Computed values

With r2SCAN, we obtain for Mn2PdH2 (space group No. 139) a maximum on-site magnetic moment of 3.24 Bohr magnetons, a volume magnetization μ0M of 0.00 T, a modulus of the electron spin polarization P(EF) of 0.0 % and a magnetic energy difference ΔE = E_other − EFM (lowest-energy other order) of -27 meV per magnetic atom.
With r2SCAN+rVV10, we obtain for EuOCl (space group No. 166) (remark: the magnetic order is undecided) a maximum on-site magnetic moment of 5.97 Bohr magnetons, a volume magnetization μ0M of 1.16 T and a magnetic energy difference ΔE = E_other − EFM (lowest-energy other order) of 0.0 meV per magnetic atom.
With r2SCAN, we obtain for LiFe2Ni6Ge4 (space group No. 191) a maximum on-site magnetic moment of 3.29 Bohr magnetons, a volume magnetization μ0M of 0.00 T, a modulus of the electron spin polarization P(EF) of 0.0 % and a magnetic energy difference ΔE = E_other − EFM (lowest-energy other order) of -79 meV per magnetic atom.
Calculations on LiZnFeV2O8 (space group No. 1) with r2SCAN+U yield a maximum on-site magnetic moment of 3.90 Bohr magnetons, a volume magnetization μ0M of 0.00 T and a magnetic energy difference ΔE = E_other − EFM (lowest-energy other order) of -6.5 meV per magnetic atom.
Calculations on KNaNi2O4 (space group P-1) with r2SCAN+U yield a maximum on-site magnetic moment of 1.01 Bohr magnetons, a volume magnetization μ0M of 0.00 T and a magnetic energy difference ΔE = E_other − EFM (lowest-energy other order) of -4 meV per magnetic atom.
With r2SCAN, we obtain for Ce2W9O27 (space group P2/m) (remark: the magnetic order is undecided) a maximum on-site magnetic moment of 0.91 Bohr magnetons, a volume magnetization μ0M of 0.03 T, a modulus of the electron spin polarization P(EF) of 3 % and a magnetic energy difference ΔE = E_other − EFM (lowest-energy other order) of 1.1 meV per magnetic atom.
Calculations on Li2MgBi (space group No. 216) with r2SCAN yield a maximum on-site magnetic moment of 0.19 Bohr magnetons, a volume magnetization μ0M of 0.10 T, a modulus of the electron spin polarization P(EF) of 11 % and a magnetic energy difference ΔE = E_other − EFM (lowest-energy other order) of 6 meV per magnetic atom.
With r2SCAN, we obtain for LiLa2MoO6 (space group P21/c) (remark: the magnetic order is undecided) a maximum on-site magnetic moment of 0.48 Bohr magnetons, a volume magnetization μ0M of 0.09 T and a magnetic energy difference ΔE = E_other − EFM (lowest-energy other order) of 2 meV per magnetic atom.
Calculations on Mn3Ni3As2 (space group No. 160) with r2SCAN (remark: the magnetic order is undecided) yield a maximum on-site magnetic moment of 3.83 Bohr magnetons, a volume magnetization μ0M of 0.00 T, a modulus of the electron spin polarization P(EF) of 0.0 % and a magnetic energy difference ΔE = E_other − EFM (lowest-energy other order) of -3 meV per magnetic atom.
Calculations on Zr6AlSi (space group Pm-3) with r2SCAN yield a maximum on-site magnetic moment of 0.11 Bohr magnetons, a volume magnetization μ0M of 0.10 T, a modulus of the electron spin polarization P(EF) of 18 % and a magnetic energy difference ΔE = E_other − EFM (lowest-energy other order) of 6 meV per magnetic atom.
With r2SCAN+U, we obtain for FeAl2F9 (space group P-3m1) a maximum on-site magnetic moment of 4.13 Bohr magnetons, a volume magnetization μ0M of 0.00 T and a magnetic energy difference ΔE = E_other − EFM (lowest-energy other order) of -2 meV per magnetic atom.
Calculations on CdFeVO5 (space group No. 15) with r2SCAN+U yield a maximum on-site magnetic moment of 3.96 Bohr magnetons, a volume magnetization μ0M of 0.00 T and a magnetic energy difference ΔE = E_other − EFM (lowest-energy other order) of -98 meV per magnetic atom.
With r2SCAN+U, we obtain for O3-LiVO2 a maximum on-site magnetic moment of 1.48 Bohr magnetons and a volume magnetization μ0M of 0.00 T.
Calculations on Cs2VBr6 (space group No. 139) with r2SCAN+U (remark: the magnetic order is undecided) yield a maximum on-site magnetic moment of 1.09 Bohr magnetons, a volume magnetization μ0M of 0.04 T and a magnetic energy difference ΔE = E_other − EFM (lowest-energy other order) of 0.0 meV per magnetic atom.
With r2SCAN+U, we obtain for Na2UF6 (space group No. 2) (remark: the magnetic order is undecided) a maximum on-site magnetic moment of 1.69 Bohr magnetons, a volume magnetization μ0M of 0.20 T and a magnetic energy difference ΔE = E_other − EFM (lowest-energy other order) of 0.0 meV per magnetic atom.
With r2SCAN+U+rVV10, we obtain for VI3 (space group No. 2) a maximum on-site magnetic moment of 2.03 Bohr magnetons, a volume magnetization μ0M of 0.17 T and a magnetic energy difference ΔE = E_other − EFM (lowest-energy other order) of 1 meV per magnetic atom. Experiment gives VI3 (R-3) a saturation moment per atom of 0.3 μB (magnetization).
Calculations on FeMoI4Cl (space group C2/m) with r2SCAN+U+rVV10 yield a maximum on-site magnetic moment of 3.61 Bohr magnetons, a volume magnetization μ0M of 0.00 T and a magnetic energy difference ΔE = E_other − EFM (lowest-energy other order) of -8 meV per magnetic atom.
Calculations on Cr2TiO6 (space group No. 4) with r2SCAN+rVV10 yield a maximum on-site magnetic moment of 1.81 Bohr magnetons, a volume magnetization μ0M of 0.53 T, a modulus of the electron spin polarization P(EF) of 100 % and a magnetic energy difference ΔE = E_other − EFM (lowest-energy other order) of 12 meV per magnetic atom.
With r2SCAN, we obtain for CePt4Al4 (space group No. 139) (remark: the magnetic order is undecided) a maximum on-site magnetic moment of 0.96 Bohr magnetons, a volume magnetization μ0M of 0.09 T, a modulus of the electron spin polarization P(EF) of 14 % and a magnetic energy difference ΔE = E_other − EFM (lowest-energy other order) of 0.0 meV per magnetic atom.
With r2SCAN, we obtain for NbNi2Be3 (space group R3m) a maximum on-site magnetic moment of 0.37 Bohr magnetons, a volume magnetization μ0M of 0.18 T, a modulus of the electron spin polarization P(EF) of 59 % and a magnetic energy difference ΔE = E_other − EFM (lowest-energy other order) of 8 meV per magnetic atom.
Calculations on Sr2FeRuO6 (space group No. 127) with r2SCAN (remark: the magnetic order is undecided) yield a maximum on-site magnetic moment of 3.47 Bohr magnetons, a volume magnetization μ0M of 0.69 T, a modulus of the electron spin polarization P(EF) of 38 % and a magnetic energy difference ΔE = E_other − EFM (lowest-energy other order) of 2 meV per magnetic atom.
With HSE06, we obtain for Mn3(BO3)2 (space group No. 9) a maximum on-site magnetic moment of 4.15 Bohr magnetons, a volume magnetization μ0M of 0.00 T and a magnetic energy difference ΔE = E_other − EFM (lowest-energy other order) of -51 meV per magnetic atom.
Calculations on Fe3Cr5S12 (space group No. 2) with r2SCAN yield a maximum on-site magnetic moment of 3.66 Bohr magnetons, a volume magnetization μ0M of 0.32 T, a modulus of the electron spin polarization P(EF) of 33 % and a magnetic energy difference ΔE = E_other − EFM (lowest-energy other order) of -145 meV per magnetic atom.
Calculations on NiVReO6 (space group No. 102) with r2SCAN yield a maximum on-site magnetic moment of 1.55 Bohr magnetons, a volume magnetization μ0M of 0.00 T and a modulus of the electron spin polarization P(EF) of 100 %.